Within r2SCAN+D4, NH4GaF3 (Fm-3m, No. 225) is found to have a magnetic moment of 0.0 μ_B/atom.
LaYAu (Pnma, No. 62) was studied in PBEsol, where its formation enthalpy equals -0.6 eV/atom.
As measured, BaNiO3 (P63/mmc) has a volume of 13.20 Å³/atom (diffraction). hexagonal perovskite BaNiO3 was studied in r2SCAN+U+rVV10, where its cell volume per atom equals 13 A^3/atom.
Within r2SCAN, from the Fermi surface, ThRu2Si2 (I4/mmm, No. 139) is found to have a ⟨ħω_p⟩ of 4.50 eV.
ordered YThSb0.5As1.5 (R-3m, No. 166) was studied in PBEsol, where its PBEsol (∂P/∂T)_V at 300 K equals 2.23 MPa/K and its PBEsol magnitude of the thermal pressure coefficient αK_T at T = 300 K equals 2.23 MPa/K.
LiNbRhIn (F-43m) was studied in HSE06, on the structure from r2SCAN, of the electrons alone, at long wavelengths, where its refractive index n (HSE06) equals 4.760 and its birefringence Δn calculated with HSE06 equals 0.000.
BeGeN2 (Pmc21, No. 26) was studied in r2SCAN, where its highest hole effective mass in any crystal direction equals 1.98 m_0, its VB1–VB2 splitting at the VBM equals 0.11 eV, its minimum energy separation to the next conduction band for states near the CBM equals 1.22 eV and its smallest separation ΔE_min to the next band for near-edge hole states equals 0.04 eV.
Within r2SCAN, K3WO3(PO4) (P3m1, No. 156) is found to have a mass per unit volume of 3.77 g/cm3, an energy relative to competing phases of 89 meV/atom and a cohesive energy of the solid of 5.16 eV/atom.
Within r2SCAN, SrPb2N2 (P-3m1, No. 164) is found to have a magnetic moment of 0.0 μ_B/atom.
GaSbO4 (P21/c, No. 14) was studied in r2SCAN+rVV10, where its calculated Kane energy at the minimum direct band gap equals 0.00 eV.
As measured, CdI2 (P63mc) has a smallest direct gap of 3.8 eV (at an unstated temperature, by optical reflectivity, on a single crystal). Within HSE06, CdI2 (P42/nmc, No. 137) is found to have a calculated smallest direct gap of 3.08 eV.
Within r2SCAN, InSn2ICl4 (I4/mcm, No. 140) is found to have a magnetic moment of 0.0 μ_B/atom.